DFT results

| crystal | space group | case | theory | remark | result | expt. |
|---|---|---|---|---|---|---|
| rocksalt gallium(III) nitride | - | - | CHGNet 0.3.0 (machine-learned potential) | - | mean atomic volume 9.8 A^3/atom | GaN (P63mc): volume 11.52 Å³/atom (diffraction) |
| cubic strontium titanium oxide | - | - | MACE-MPA-0 (machine-learned potential) | - | energy relative to the R3m phase 1.84 meV per atom | - |
| BaSrZr2O6 | Fm-3m | (111) plane strained biaxially by +1.6%, remaining dimensions unchanged | rigid-ion Morse (force field) | - | E_strain 9.195 meV per atom; average in-plane normal stress (+ tensile, − compressive) 6.072 GPa | - |
| europium(II) selenide | Fm-3m | - | DFT (LDA) | doubtful | near-Fermi-level density of states (DOS, window half-width ≈ 0.2 eV) 0.755 states/eV per atom; near-E_F spin polarization 80.88 % | - |
| LiAg | Cmcm | - | DFT (r2SCAN) | - | mean atomic volume 16.6 A^3/atom | LiAg (Pm-3m): volume 15.90 Å³/atom (diffraction) |
| CoPt2Ni | Cmmm | biaxially strained by +1% in the (010) plane | EAM (force field) | - | mean atomic volume 12.8 A^3/atom | - |
| Al3PAsSb | P3m1 | ε = +2% along [11-20], all other strain components zero | PET-OMAD-S+D3(BJ) (machine-learned potential) | - | E_strain 3.313 meV per atom; stress along the uniaxial loading direction (positive for tension) 2.210 GPa | - |
| diantimony trioxide | P-3m1 | - | HSE06@PBE | - | calculated energy band gap 1.25 eV | Sb2O3 (Fd-3m): optical gap 4.0 eV (roughly, for indirect transitions, at an unstated temperature, by optical measurements) |